| formula | symmetry | case | observed | functional | remark | result |
|---|---|---|---|---|---|---|
| ordered In0.6Al0.4As | I-4m2, tetragonal | - | - | HSE06 hybrid DFT | - | calculated widest DOS gap near the Fermi level EF 1.127 eV; calculated energy gap between occupied and unoccupied states 1.127 eV |
| SnAu2F8 | - | Hg-on-Au substitution in a sheet, 1 out of 6 | - | HSE06 hybrid DFT | doubtful | calculated widest DOS gap near the Fermi level EF 2.002 eV |
| germanium disulphide (GeS2) | I-42d, tetragonal | Bi-on-S substitution, 1 out of 20 | undoped GeS2 (phase not stated): band gap = 3.4 eV | DD-r2SCANH | - | calculated widest DOS gap near the Fermi level EF 2.123 eV; calculated energy gap between occupied and unoccupied states 2.123 eV; total spin moment ms of the cell 1 μB; largest local magnetic moment (spin contribution) 0.384 μB |
| InYAl2N4 | P3m1 | under +3% of biaxial strain in the (0001) plane (on the ordered crystal's own axes) | - | evGW@r2SCAN | - | calculated widest DOS gap near the Fermi level EF 2.417 eV; calculated energy gap between occupied and unoccupied states 2.417 eV |
| ordered PbSe0.5Te0.5 | I4_1/amd, tetragonal | neutral Pb vacancy, 32-site supercell | undoped PbSe0.5Te0.5 (alloy, Fm-3m): band gap = 0.3 eV (300 K, optical gap) | r2SCAN+rVV10 | doubtful: the moment doesn't fit the electron count, so bands are partly filled on this k-mesh | calculated widest DOS gap near the Fermi level EF 0.559 eV; calculated energy gap between occupied and unoccupied states 0.000 eV |
| Cs2IrOCl5 | Cmcm, orthorhombic | F-on-O substitution, 1 out of 4 | - | HSE06 hybrid DFT | doubtful | calculated widest DOS gap near the Fermi level EF 1.697 eV |
| Pb4SnS3Se2 | Imm2, orthorhombic | - | - | MS1 | - | calculated widest DOS gap near the Fermi level EF 0.318 eV; calculated energy gap between occupied and unoccupied states 0.318 eV |
| barium metavanadate (BaV2O6) | C222, orthorhombic | P-on-O substitution (site 1 of 5), 1 out of 18 | - | PBEsol+U | - | calculated widest DOS gap near the Fermi level EF 1.100 eV; calculated energy gap between occupied and unoccupied states 0.687 eV |
| Cs2SnBrI3 | Immm, orthorhombic | - | - | r2SCAN+D3(BJ) | - | calculated widest DOS gap near the Fermi level EF 1.101 eV; calculated energy gap between occupied and unoccupied states 1.101 eV |
| TiMnO4 | Cccm | neutral Ti-on-Mn antisite, 36-atom cell | - | HISS | - | calculated widest DOS gap near the Fermi level EF 3.914 eV; calculated energy gap between occupied and unoccupied states 3.914 eV; total spin moment ms of the cell 15 μB; largest local magnetic moment (spin contribution) 2.768 μB |
| ordered Mg0.5Hg0.5Se | P1, triclinic | neutral Hg vacancy (site 1 of 2), 32-site supercell | - | HSE06 hybrid DFT | - | calculated widest DOS gap near the Fermi level EF 1.617 eV; calculated energy gap between occupied and unoccupied states 1.617 eV |
| ordered In0.5Al0.5N | Cm, monoclinic | neutral In vacancy (site 3 of 3), 32-site supercell | In0.5Al0.5N (alloy, wurtzite, P63mc): optical gap = 2.56 eV (film, sputtered on sapphire, degenerate n-type 10^20-10^21 cm-3, Burstein-Moss shifted) | GW (G₀W₀@r2SCAN) | - | calculated widest DOS gap near the Fermi level EF 1.159 eV; calculated energy gap between occupied and unoccupied states 1.159 eV |